crystal	space group	case	measured	method	remark	result
ReSTe	R3m	free-standing 2D crystal, 4-layer slab	-	PBE+D3(BJ)	-	avg. NN distance r_NN 2.502 Å; out-of-plane distance between the outermost atoms 23.28 Å; mean interlayer d-spacing 6.583 Å
ordered PbS0.25Se0.75	Pmmm	neutral sulfur vacancy (VS), 32-atom cell, chemical potentials of the pure elements	-	PBEsol	-	formation enthalpy 2.16 eV
ordered Ta0.5Nb0.5P	Pc	(010) facet, thickness t = 4.7 Å	-	r2SCAN+SOC	doubtful: it includes the strain energy of another functional's geometry	surface formation energy 2.10 J/m^2
D022 VNi3	-	(100) facet, thickness t = 7.0 Å	-	PBEsol	-	calculated VBM–CBM gap 0.00 eV
A15 Nb3Sn	Pm-3n	neutral tin vacancy (VSn), 32 atoms per supercell	-	r2SCAN	-	mean outward relaxation of the nearest neighbours around the defect -0.033 Å; maximum atomic displacement in the host lattice 0.034 Å
tetrataenite (NiFe)	-	(110) facet, thickness t = 8.7 Å	-	PBEsol	-	surface formation energy 2.79 J/m^2
SiGe	I-4m2	(100) surface, 7.8 Å film, hydrogen-capped	-	PBEsol	-	calculated direct band gap 1.028 eV
Ag2Cr3Se5STe	P31m	-	-	rev-vdW-DF2	doubtful: it includes the strain energy of another functional's geometry	energy of mixing ΔE_mix (reference states: Ag2Cr3S6Te and Ag2Cr3Se6Te, both in space group P-62m) -1.048 meV/atom
TiPt2S2Se4	P3m1	As substituting for Se (site 4 of 4), 25% As	-	LDA	-	density of states within about 0.4 eV of the Fermi energy 0.434 states/eV per atom
PtCu4	Immm	-	-	MEAM (force field)	-	cell volume per atom 12.5 Å³ per atom
AgTcO4	I41/a	(001) facet, thickness t = 11.1 Å	-	PBE	-	electron affinity χ 5.80 eV
rhombohedral MoB2	-	oxygen replacing boron (OB) (site 1 of 2), 1 out of 16	-	SCAN	doubtful: it includes the strain energy of another functional's geometry	substitution energy 1.05 eV
BNbO4	I41/amd	(110) facet, thickness t = 6.7 Å	-	SevenNet-0 (machine-learned potential)	-	surface formation energy 1.23 J/m^2
WIrO4	P21/c	(001) facet, thickness t = 10.4 Å	-	PBEsol	-	density of states within about 0.2 eV of the Fermi energy 0.287 states/eV per atom
Ga6P2As3Sb	Cm	-	-	SCAN	doubtful: it includes the strain energy of another functional's geometry	E_form -0.32 eV/atom
CuAu-type NaBi	-	(110) facet, thickness t = 14.4 Å	-	PBEsol	-	surface formation energy 0.35 J/m^2
1T-NbSe2	-	-	-	r2SCAN+D3(BJ)	-	density of states within about 0.4 eV of the Fermi energy 0.521 states/eV per atom
Mg3SnPb2S3Se3	Cm	-	-	r2SCAN	doubtful	electron band mass 0.31 m_e
TiIrSi2	P21/m	(010) surface, 6.0 Å film	-	PBEsol	-	workfunction 4.72 eV
Ga5P2As3	Cm	neutral As-on-P antisite, 30-atom cell, from the pure elements	-	MACE-MPA-0 (machine-learned potential)	-	formation enthalpy 0.14 eV
hcp Ag	P63/mmc	(0001) surface, 7.2 Å film	-	SCC-DFTB (tight binding)	-	density of states within about 0.2 eV of the Fermi energy 0.381 states/eV per atom
alpha-PtO2	P-3m1	-	PtO2 (P-3m1): band gap = 1.3 eV (film, optical)	r2SCAN+D3(BJ)	-	calculated VBM–CBM gap 1.59 eV
B20 MnSi	-	(001) facet, thickness t = 6.8 Å	-	PBE	-	surface formation energy 2.05 J/m^2
Zn2CdS3	Cmc21	(100) surface, 17.8 Å film	-	PBEsol	doubtful: it includes the strain energy of another functional's geometry	surface formation energy 0.54 J/m^2